Simulation summary

| Formula | System | Functional | Result | experiment |
|---|---|---|---|---|
| phosphorus trioxide | free-standing 2D crystal | HSE06 | electron affinity 1.79 eV | - |
| CsCl-type MgY | - | GGA-PBE | density 3.420 g/cm³; mean distance to the nearest neighbour 3.293 Å; lattice constant a 3.802 Å; mean distance from the Y site to its 8 nearest neighbours 3.293 Å | a = 3.789 Å (diffraction) |